{"compound": "In3Ga2AsBi4", "space_group": "Imm2, orthorhombic", "method": "DFT-PBEsol", "remark": "metallic, and in good metals electrons carry most of the heat; the lattice part leaves out scattering by electrons, so may be too high", "lowest zone-centre optic mode frequency (negative when imaginary) [cm⁻¹]": 19.56, "mean κ_lat (T = 300 K) [W/mK]": 2.305, "κ_l,avg (300 K, no isotope scattering) [W/mK]": 2.309}
{"compound": "AlFeCr2", "space_group": "Pmmm, orthorhombic", "system": "+2.4% (001) biaxial strain", "method": "BLYP", "remark": "doubtful", "magnetic moment per atom [μB per atom]": 0.23}
{"compound": "Ru3Zr2Hf", "space_group": "P4/mmm, tetragonal", "system": "[001] axis strained uniaxially by -4.5%", "method": "DFT-r2SCAN", "remark": "without LO-TO splitting", "maximum zone-center phonon frequency (no LO-TO splitting) [cm⁻¹]": 285}
{"compound": "Ni8Sn", "space_group": "I4/mmm", "system": "+3% biaxial strain in the (001) plane", "method": "DFT (LDA)", "magnetic moment per atom [μB per atom]": 0.17}
{"compound": "Mn5Ge", "space_group": "P-3m1, trigonal", "method": "DFT-r2SCAN", "mean atomic volume [Å³/atom]": 14.9}
{"compound": "HgPbSTe", "space_group": "Pmm2, orthorhombic", "method": "DFT-PBEsol", "remark": "doubtful: it relaxed to a cell whose proportions differ from the given one's by over 8%", "E_f [eV/atom]": -0.18}
{"compound": "NbV2Sb", "space_group": "Ama2, orthorhombic", "system": "in the Ti2NbSb lattice", "method": "DFT-PBEsol", "remark": "doubtful", "ρ(300 K) [uOhm cm]": 175.0}
{"compound": "Sr2BiH2", "space_group": "I4/mmm", "system": "on the lattice of Sr2BiF2", "method": "DFT-PBEsol", "remark": "without LO-TO splitting", "maximum zone-center phonon frequency (no LO-TO splitting) [cm⁻¹]": 897}
{"compound": "Ni2FeTe4", "space_group": "C2/m, monoclinic", "method": "DFT-r2SCAN", "lowest zone-centre optic mode frequency (negative when imaginary) [cm⁻¹]": 59.21}
{"compound": "ZnTe", "space_group": "P63mc, hexagonal", "method": "DFT-r2SCAN", "mean atomic volume [Å³/atom]": 28.6, "measured": "ZnTe (F-43m): volume 28.22 Å³/atom (diffraction)"}
{"compound": "BiTeF", "space_group": "P63mc, hexagonal", "system": "+2% equibiaxial strain in (0001), other strain components zero", "method": "PBE0-1/3+SOC", "remark": "without LO-TO splitting", "maximum zone-center phonon frequency (no LO-TO splitting) [cm⁻¹]": 208}
{"compound": "CuGa3As2Te2", "space_group": "P-4m2", "method": "DFT (LDA)", "compression modulus [GPa]": 64}
{"compound": "ZnMgGeS4", "space_group": "I-4, tetragonal", "system": "[110] axis strained uniaxially by +2.4%", "method": "DFT-r2SCAN", "mean atomic volume [Å³/atom]": 22.0}
{"compound": "A15 AuNb3", "system": "+3% equibiaxial strain in (111), other strain components zero", "method": "PBEsol+DMFT", "calculated bandgap energy [eV]": 0.00, "measured": "unstrained AuNb3 (A15, Pm-3n): band gap 0 eV (a metal, no gap)"}
{"compound": "Ga2Sc6O", "space_group": "Fm-3m, cubic", "method": "DFT-r2SCAN", "ρ(300 K) [uOhm cm]": 79.4}
{"compound": "SrPdO3", "space_group": "Cmcm", "method": "TASK", "remark": "doubtful", "effective mass of electrons [mₑ]": 1.50}
{"compound": "CuZnSr2As2", "space_group": "P-6m2, hexagonal", "method": "WC", "N(E) within ~0.2 eV of E_F [states/eV per atom]": 0.492}
{"compound": "MgLi2I4", "space_group": "Cmmm, orthorhombic", "method": "HISS+SOC", "calculated bandgap energy [eV]": 4.41}
{"compound": "IrNaAg2H6", "space_group": "Fm-3m, cubic", "method": "AK13", "remark": "doubtful", "hole effective mass (harmonic mean over directions) [mₑ]": 3.721}
{"compound": "Sn2Ge3Si3", "space_group": "Amm2, orthorhombic", "method": "SCAN", "remark": "doubtful: the gap is so narrow that the bands may be crossed or inverted", "calculated bandgap energy [eV]": 0.02}
{"compound": "Al2In4PSb5", "space_group": "P3m1, trigonal", "system": "-3% (0001) biaxial strain", "method": "DFT-PBEsol", "mean atomic volume [Å³/atom]": 29.8}
{"compound": "Ni3Co", "space_group": "R-3m, rhombohedral", "method": "EAM (force field)", "mean atomic volume [Å³/atom]": 11.0}
{"compound": "BiMg2Na3O6", "space_group": "C2/m, monoclinic", "method": "MACE-MPA-0 (machine-learned potential)", "lowest zone-centre optic mode frequency (negative when imaginary) [cm⁻¹]": 134.9}
{"compound": "BiZnP", "space_group": "I212121, orthorhombic", "method": "DFT-PBEsol", "remark": "without LO-TO splitting", "maximum zone-center phonon frequency (no LO-TO splitting) [cm⁻¹]": 331}
{"compound": "Mo2CaO4", "space_group": "I41/amd, tetragonal", "method": "DFT-r2SCAN", "calculated bandgap energy [eV]": 1.02}
{"compound": "In2Ni6N", "space_group": "Fm-3m, cubic", "method": "DFT-HSE06", "lowest zone-centre optic mode frequency (negative when imaginary) [cm⁻¹]": 95.89}
{"compound": "PtSrGe3", "space_group": "I4mm, tetragonal", "method": "DFT-r2SCAN", "N(E) within ~0.2 eV of E_F [states/eV per atom]": 0.320, "directionally averaged bare plasma frequency [eV]": 4.801, "intraband plasma frequency ω_p (E ∥ ab) [eV]": 5.070, "c-axis Drude plasma frequency [eV]": 4.213, "orientationally averaged ρλ figure of merit [10⁻¹⁶ Ω m²]": 17.65, "basal-plane ρλ [10⁻¹⁶ Ω m²]": 16.54}
{"compound": "CsScSeTe", "space_group": "R3m", "method": "PBE0-1/3", "calculated bandgap energy [eV]": 2.86}
{"compound": "Ga2Ti3", "space_group": "R-3m, rhombohedral", "method": "DFT-PBEsol", "second-order elastic constant C13 [GPa]": 69.79, "second-order elastic constant C33 [GPa]": 209.2, "second-order elastic constant C44 [GPa]": 74.02, "highest spin moment of any atom [μB]": 0.338, "VRH Poisson's ratio": 0.325, "aggregate compressional wave velocity V_P [km/s]": 5.667}
{"compound": "Fe2SrO6", "space_group": "P-31m, trigonal", "system": "in the SrRu2O6 lattice", "method": "DFT-r2SCAN", "lowest zone-centre optic mode frequency (negative when imaginary) [cm⁻¹]": 111.2}
{"compound": "NiNbAs", "space_group": "P-62m, hexagonal", "method": "DFT-r2SCAN", "basal-plane ρ_e-ph at 300 K [uOhm cm]": 80.81, "ρ_ph(300 K) along c [uOhm cm]": 48.43, "λ_ep": 0.570, "electron mean free path λ (300 K) [nm]": 3.034}
{"compound": "Sr3AsClBr2", "space_group": "P4/mmm, tetragonal", "method": "DFT-r2SCAN", "E_f [eV/atom]": -2.25}